- CaGaRhSr, (112̄0)-oriented slab, about 11 Å thick (on the ordered crystal's own axes), with Al for the outermost Ga: HSE06 calculated band gap 0.00 eV
- S₅Ti (Cmcm), 2D slab, 3 layers: rVV10 work function 5.37 eV
- (112̄0)-oriented ordered Zr₂CTe₀.₅Se₀.₅ surface (P6̄m2), 8.7 Å film: PBEsol surface energy 2.00 J/m²
- (100)-oriented Al₂CuPtRu₂ surface (Cmmm), 8.3 Å film: r2SCAN surface energy 2.28 J/m²
- KO₄S (P1̄), neutral potassium vacancy, 24-atom cell, from the pure elements: LDA (remark: doubtful: it includes the strain energy of another functional's geometry) formation energy 5.91 eV
- Al₃Si₂Y₂ (C2/m): PBEsol volume 18.7 Å³ per atom; vs measured: volume 19.11 Å³/atom (293 K, diffraction)
- HfNi₂Si₃Ti₂ (Pm): HISS density of states within about 0.4 eV of the Fermi level 0.534 states/eV per atom
- AgAl₃Cu (I4mm), neutral silver vacancy, 45-atom cell, from the pure elements: r2SCAN formation energy 0.34 eV
- IrLa₂Ni₄Sb₃ (P4̄m2), neutral nickel-on-antimony antisite (4-fold site), 30-atom cell: HISS density of states within about 0.4 eV of the Fermi level 0.530 states/eV per atom
- (001)-oriented RbSb surface (P2₁2₁2₁), 6.4 Å film: sX-LDA calculated band gap 1.00 eV; vs measured: bulk RbSb (P212121): band gap 0.88 eV
- CeSi₂ (I4₁/amd), germanium at the silicon position, 1 in 20: r2SCAN+SOC density of states within about 0.4 eV of the Fermi level 1.906 states/eV per atom
- wolframite-type GaO₄Ta, calcium at the gallium position, 1 in 4: TASK net spin moment of the cell 1 μB, largest spin moment on one atom 0.168 μB
- Cu₂S₄SiZn (Pmn2₁), lead at the copper position, 1 in 8: HSE06 (remark: doubtful: the cell isn't fully relaxed) calculated widest gap near the Fermi level 1.561 eV, calculated gap between filled and empty levels 0.438 eV, net spin moment of the cell 1 μB, largest spin moment on one atom 0.203 μB; vs measured: undoped Cu2S4SiZn (orthorhombic, wurtzite-derived, Pmn21): band gap 3.04 eV
- C₂MoSiTi₂ (P6₃mc), neutral carbon vacancy (next to 6 Ti), 48-atom cell, from the pure elements: PBEsol formation energy 1.94 eV
- As₈Pd₃Rh (R3̄), indium at the palladium position, 1 in 6: HSE06 density of states within about 0.4 eV of the Fermi level 0.259 states/eV per atom
- GeYZn (P6₃/mmc), copper at the zinc position, 1 in 12: HSE03 density of states within about 0.4 eV of the Fermi level 0.199 states/eV per atom
- HfNi₄Pt (F4̄3m), manganese at the nickel position, 1 in 16: PBEsol lattice constant a 6.691 Å, mean distance from the doped site to its 6 nearest neighbours 2.352 Å, change in volume per atom 0.730 %
- Ca₄Mg (Cc): SOGGA density of states within about 0.4 eV of the Fermi level 1.173 states/eV per atom
- Ag3CuIn (Pnma), (100) surface, 13.9 Å film: PBEsol work function 4.36 eV
- Ca₂InPd₄Sn, (101̄0)-oriented slab, about 8 Å thick, with Eu for the outermost Ca: PBEsol work function 3.44 eV
- CoITe (Pmmn), 2D slab, 1 layer: LDA density of states within about 0.2 eV of the Fermi level 0.468 states/eV per atom
- Al₄GaIn₂P₇ (Imm2), neutral aluminum-on-indium antisite, 28-atom cell, from the pure elements: vdW-DF-C09 (remark: doubtful: it includes the strain energy of another functional's geometry) formation energy -0.96 eV
- CaCu₆O₈ (Fm3̄m), iron at the copper position, 1 in 24: r2SCAN spin polarisation near the Fermi level 9.50 %, net spin moment of the cell 3.082 μB, largest spin moment on one atom 2.509 μB
- InNb₁₂Pd₃ (Pmmm), neutral palladium vacancy (site 2 of 2), 32-atom cell, from the pure elements: mBEEF (remark: doubtful: it includes the strain energy of another functional's geometry) formation energy 4.14 eV
- Ca₃N₃Nb (Cmcm), neutral calcium vacancy (5-fold site), 28-atom cell, from the pure elements: PET-OMat-S+D3(BJ) (machine-learned potential) formation energy 3.48 eV
- (110)-oriented AgHS surface (Ama2), 10.8 Å film: HSE12s electron affinity 3.45 eV
- Au₂Ge₂Sr₃, (001)-oriented slab, about 14 Å thick (on the ordered crystal's own axes): PBEsol lattice constant a 4.658 Å, lattice constant b 11.29 Å, mean distance to the nearest neighbour 2.816 Å, height between the outermost atoms 12.65 Å
- CoIr₃Ti₂ (Pmn2₁): HSE06 (remark: doubtful: it relaxed to a cell whose proportions differ from the given one's by over 8%) formation energy -0.66 eV per atom
- H₂ILiSe (Pmma), antimony at the selenium position, 1 in 8: MACE-MPA-0+D3(BJ) (machine-learned potential) substitution energy 1.91 eV
- Al₄In₂N₃P₃ (P3m1), neutral aluminum vacancy (site 3 of 4), 48-atom cell, from the pure elements: PBEsol formation energy 4.54 eV
- Mg₄Zn₅Zr (P4/mmm): PBEsol volume 17.2 Å³ per atom
- Cu₃IrNiTa (R3m): SevenNet-l3i5 (machine-learned potential) transverse speed of sound in a polycrystal 2.025 km/s, elastic Debye temperature 291.1 K